Simulation summary

crystal	space group	measured	functional	result
Ba(N3)2	P21/m	a = 5.448, b = 4.399, c = 9.613 Å (single crystal, single-crystal X-ray diffraction, on the paper's own axes)	HSE06+D3	lattice constant a 5.433 Å; lattice constant b 4.334 Å; lattice constant c 9.604 Å; cell angle β 99.31 degrees
K2EuGeSe5	P21/c	-	r2SCAN+D4	lattice constant a 11.781 Å; lattice constant b 9.935 Å; lattice constant c 8.829 Å; cell angle β 90.45 degrees
V2CAs	P63/mmc	a = 3.11, c = 11.3 Å (MAX phase)	vdW-DF2	lattice constant a 3.204 Å; lattice constant c 11.538 Å
cubic CaZrO3	Pm-3m	a = 4.02 Å (diffraction)	rVV10	lattice constant a 4.148 Å